DFT results

| Formula | Space group | Method | Remark | Result | measured |
|---|---|---|---|---|---|
| InSiI₅ | C2/c, No. 15 | r2SCAN+rVV10 | - | energy above competing phases 34 meV/atom | - |
| Mn₂VGa | Fm-3m, No. 225 | DFT (r2SCAN) | - | largest atomic moment 3.38 μB; magnetisation 0.93 T; size of the spin polarisation at Fermi level 5 % | ordered moment = 1.28 μB (for Mn, with roughly 8% anti-site disorder, at 6 K, by neutron diffraction), saturation moment per atom = 0.47 μB (L21, at 4.2 or 5 K) |
| TaMn | Pm-3m | DFT (r2SCAN) | - | shear modulus 129.4 GPa; Young's modulus 332 GPa | - |
| Li₂NiAl₂O₅ | Cm, No. 8 | DFT (r2SCAN) | - | largest atomic moment 1.62 μB; lead of parallel spins over the best other order 0.0 meV per magnetic atom | - |
| MgCdV2O6 | P21/m | DFT (r2SCAN) | - | magnetic moment 0.20 μB/atom | - |
| LiZnN | F-43m | DFT (r2SCAN) | - | shear modulus 95.2 GPa; Young's modulus 229 GPa | - |
| Mg₆Ni₁₆Si₇ | Fm-3m, No. 225 | DFT (r2SCAN) | - | volume 12.1 Å³/atom | - |
| MnPdGa | P6₃/mmc, No. 194 | DFT (r2SCAN) | - | density 8.56 g/cm³; energy above competing phases -31 meV/atom; cohesive energy 3.90 eV/atom; states at Fermi level 0.31 per eV per atom | - |
| HfMo₂ | P6₃/mmc, No. 194 | DFT (PBE) | - | bulk modulus 195 GPa | - |
| NiMn2VO6 | R3 | r2SCAN+rVV10 | the magnetic order is undecided | magnetic moment 0.50 μB/atom | - |
| GaAlP2 | Pmc21 | r2SCANh | - | volume 20.4 Å³/atom | - |
| MnAlF5 | Cmcm | r2SCAN+U | - | density 3.47 g/cm³; energy above competing phases 12 meV/atom | MnAlF5 (Ama2): density = 3.52 g/cm³ (pycnometry) |
| CdAl₂GeN₄ | Pmn2₁, No. 31 | DFT (r2SCAN) | - | magnetic moment 0.00 μB/atom | - |
| BaLaRh | P-3m1, No. 164 | DFT (PBE) | - | volume 40.3 Å³/atom | - |
| CsNiO₂ | Cmce, No. 64 | r2SCAN+U | - | formation energy -1.19 eV/atom | - |
| Rb₂OsO₄ | P-62m, No. 189 | DFT (r2SCAN) | - | largest atomic moment 0.73 μB; magnetisation 0.19 T | - |
| Na₂CuFeO₄ | C2/m, No. 12 | r2SCAN+U | - | formation energy -1.49 eV/atom | - |
| Y₃CuGeSe₇ | P6₃, No. 173 | hybrid DFT (HSE06) | - | calculated least direct gap 2.12 eV; density 5.68 g/cm³; energy above competing phases 12 meV/atom | density = 5.773 g/cm³ (hexagonal, calculated from X-ray cell) |
| Al₄SiC₄ | P6₃mc, No. 186 | DFT (PBE) | - | calculated band gap 0.26 eV | band gap = 2.5 eV (hexagonal wurtzite-type Al4SiC4, phase modulated spectroscopic ellipsometry) |
| Li3Rh2H9 | P-3m1 | DFT (r2SCAN) | - | magnetic moment 0.00 μB/atom | - |
| Sn₂GeSbAs | P-3m1, No. 164 | DFT (r2SCAN) | - | magnetic moment 0.00 μB/atom | - |
| V₂CoB₂ | Immm, No. 71 | DFT (r2SCAN) | - | volume 9.2 Å³/atom | - |
| Zr₂CS | R-3m, No. 166 | DFT (r2SCAN) | - | volume 15.7 Å³/atom | Zr2CS (P63/mmc): volume = 15.12 Å³/atom (diffraction) |
| Cs₂AuAlAs₂ | P4₂/m, No. 84 | DFT (r2SCAN) | - | volume 33.0 Å³/atom | - |